r²SCAN predicts that RbMgAuS2 (Cmme) has an atomic volume of 25.8 A^3/atom.

r2SCAN+rVV10 gives KSnSb (P63mc) an atomic volume of 35.9 A^3/atom. Experiment gives it a volume of 35.89 Å³/atom (diffraction).

HSE gives ZnAlAsS (Pmn21) an atomic volume of 21.4 A^3/atom.

r²SCAN predicts that Fe6GaAl5 (C2/m) has an atomic volume of 12.7 A^3/atom.

revTPSS gives Fe21Al2B6 (Fm-3m) an atomic volume of 10.0 A^3/atom.

r²SCAN predicts that LaSiBO5 stillwellite (P31) has an atomic volume of 11.5 A^3/atom. When it is measured, the volume is 11.33 Å³/atom (diffraction).

r2SCAN+rVV10 predicts that KInSb (P63/mmc) (no spin) has an atomic volume of 36.0 A^3/atom.

r2SCAN+U predicts that Sr8Cu7HgF32 (Immm) has an atomic volume of 14.4 A^3/atom.

r²SCAN predicts that bixbyite Mn2O3 (Ia-3) has an atomic volume of 10.4 A^3/atom. Experimentally, it has a volume of 10.48 Å³/atom (diffraction).

r2SCAN+rVV10 predicts that Co2NbTe2 (Pnma) has an atomic volume of 19.9 A^3/atom.

r²SCAN gives ordered Hf0.25Zr0.75 (P63/mmc) an atomic volume of 23.2 A^3/atom.

r²SCAN predicts that NaPt4Ga2 (P42/mnm) has an atomic volume of 17.0 A^3/atom.

r²SCAN gives Nb7Si8O28(AsO4) (Fmm2) an atomic volume of 10.7 A^3/atom.

r2SCAN+rVV10 predicts that La4AsS3 (I4/mmm) has an atomic volume of 26.3 A^3/atom.

r²SCAN predicts that 4H-Ge has an atomic volume of 22.9 A^3/atom. As measured, Ge (Fd-3m) has a volume of 22.63 Å³/atom (diffraction).

r²SCAN gives YRhIn (P-62m) an atomic volume of 21.1 A^3/atom.